Task: estimate the PET-OMAD-S (machine-learned potential) result for Cs2SrCdCl6 (Fm-3m, #225).
Answer: shear modulus (Hill average) 11.76 GPa, Young's modulus (Hill average) 30.91 GPa, elastic constant C11 55.07 GPa, elastic constant C12 13.96 GPa, elastic constant C44 7.95 GPa and Poisson's ratio (Hill average) 0.314

Q: What does PET-OMat-S (machine-learned potential) give for Hf5Cr (Cmmm, #65)?
A: The formation energy is 0.10 eV/atom.

Task: estimate the r2SCAN result for BeZnSeTe (Pmm2, #25) (uniaxially strained by +3.6% along [001], zero transverse strain).
Answer: energy relative to the unstrained cell 8.487 meV/atom and uniaxial stress, positive in tension 3.328 GPa

Task: estimate the MACE-MPA-0 (machine-learned potential) result for Y2ZrAs3 (I4/mmm, #139).
Answer: bulk modulus 88 GPa

Q: What does PET-OMAD-S (machine-learned potential) give for SrMgAg5 (I-4m2, #119) (ε_[001] = -0.75%, uniaxial) (remark: without LO-TO splitting)?
A: The highest zone-center phonon is 283 cm-1.

Task: estimate the r2SCAN result for RbKZnSn (P2_1/m, #11) (+1.2% biaxial strain parallel to (001)).
Answer: energy relative to the unstrained cell 0.442 meV/atom and mean in-plane stress, positive in tension 0.154 GPa

Task: estimate the r2SCAN+D3(BJ) result for Cs2SnCl5I (I4mm, #107).
Answer: static dielectric constant 6.3

Task: estimate the r2SCAN result for Hf2Bi (I4/mmm, #139).
Answer: formation energy -0.13 eV/atom

Task: estimate the r2SCAN result for infinite-layer SrCuO2 (P4/mmm, #123) (remark: without LO-TO splitting).
Answer: highest zone-center phonon 517 cm-1
Experimentally, SrCuO2 (Cmcm) has a highest zone-centre phonon of 580 cm⁻¹ (single crystal, polarized far-infrared reflectivity fit).

Task: estimate the PBEsol+DMFT result for CoIn4 (Pm-3m).
Answer: largest lasting moment of a d shell in the paramagnet 0.141 μB, largest instantaneous moment of a d shell 1.347 μB and mass enhancement of the quasiparticles 1.210

Task: estimate the LDA result for Sc2YN3 (Cmcm) (on the lattice of Sc2InN3).
Answer: calculated band gap 0.00 eV

Task: estimate the LDA result for Rb3ClBr2 (P-3m1, #164) (under an applied pressure of 0.5 GPa).
Answer: calculated smallest direct gap 4.326 eV

Q: What does TPSS give for CdZn4S5 (R3m, #160)?
A: The electron effective mass is 0.18 m_e.

Q: What does rVV10 give for GeTe2 (P6_3mc, #186)?
A: The formation energy is 0.05 eV/atom.

Task: estimate the rVV10 result for ZrSe3 (P2_1/m, #11).
Answer: lowest optical phonon at the zone centre (negative if imaginary) 41.59 cm⁻¹

Task: estimate the HSE06 result for AlGa3NAs3 (Pm, #6).
Answer: formation energy -0.39 eV/atom

Q: What does r2SCAN give for BaSrRuCdO6 (Cm, #8)?
A: The density is 6.388 g/cm³, the mean distance to the nearest neighbour is 2.083 Å, the lattice constant a is 10.01 Å, the lattice constant b is 5.784 Å, the lattice constant c is 5.870 Å and the β of the conventional cell is 125.1 °.

Q: What does HSEsol give for GaAl3N4 (P3m1, #156) (under an applied pressure of 10 GPa)?
A: The calculated smallest direct gap is 5.034 eV.
When GaAl3N4 (alloy, P63mc) is measured, the band gap is 5.2 eV (film, doped, 295 K, photoluminescence).

Q: What does r2SCAN+SOC give for HfCuGa (P-6m2, #187)?
A: The calculated band gap is 0.00 eV.

Task: estimate the PET-OMAD-S (machine-learned potential) result for Sr2CaSbBrCl2 (P4/mmm, #123) (remark: doubtful: the cell and its end members may not have kept one structure).
Answer: energy of mixing from Sr2CaSbBr3 and Sr2CaSbCl3 in the P4/mmm structure 0.926 meV/atom

Task: estimate the HSE06 result for Ti2AlAg (P4/mmm, #123) (remark: doubtful: a missing or small moment may come from starting with too little spin, or none).
Answer: formation energy -0.12 eV/atom

Q: What does HSE06 give for Cs2AcLaTeS3 (Pm, #6) (same cell size and shape as Cs2AcLaSeS3)?
A: The calculated smallest direct gap is 2.613 eV.

Task: estimate the HSE06 result for Cs2SrSnCl6 (Fm-3m).
Answer: density 3.130 g/cm³, mean distance to the nearest neighbour 3.056 Å, lattice constant a 11.33 Å and mean distance from the Sr site to its 6 nearest neighbours 2.850 Å

Task: estimate the PBEsol result for TaHfMo4 (P-3m1, #164).
Answer: formation energy -0.05 eV/atom

Q: What does LDA give for Sr6Ir3Zn2Cd (Cm, #8)?
A: The formation energy is -0.19 eV/atom.

Q: What does PBEsol give for Cd4SnSiO8 (F-43m, #216)?
A: The Poisson's ratio (Hill average) is 0.382, the longitudinal speed of sound in a polycrystal is 5.450 km/s, the transverse speed of sound in a polycrystal is 2.386 km/s and the elastic Debye temperature is 343.3 K.

Q: What does PBEsol give for LaY2Cu (P4/mmm, #123)?
A: The elastic constant C13 is 34.29 GPa, the elastic constant C33 is 55.24 GPa, the elastic constant C44 is 32.14 GPa, the Drude plasma energy (mean over directions) is 4.050 eV, the Drude plasma energy (in the basal plane) is 4.379 eV and the Drude plasma energy (along c) is 3.294 eV.

Q: What does r2SCAN give for Bi2ZrO5 (Cmc21)?
A: The electron effective mass is 0.44 m_e.

Q: What does OFR2 give for Co2C (Pnnm, #58) (ε_[100] = -2.4%, uniaxial)?
A: The density of states within about 0.2 eV of the Fermi level is 0.883 states/eV per atom, the energy relative to the unstrained cell is 3.501 meV/atom and the uniaxial stress, positive in tension is -4.989 GPa.

Q: What does Hartree-Fock give for ThTeF2 (Pmmn) (-2.4% uniaxial strain along [001]) (remark: without LO-TO splitting)?
A: The highest zone-center phonon is 390 cm-1.

Q: What does r2SCAN+rVV10 give for Zr3S2SeTe3 (R3, #146)?
A: The bulk modulus is 30 GPa.

Task: estimate the PET-OMat-S (machine-learned potential) result for NaRhSe2 (P-3m1, #164).
Answer: lowest optical phonon at the zone centre (negative if imaginary) 110.6 cm⁻¹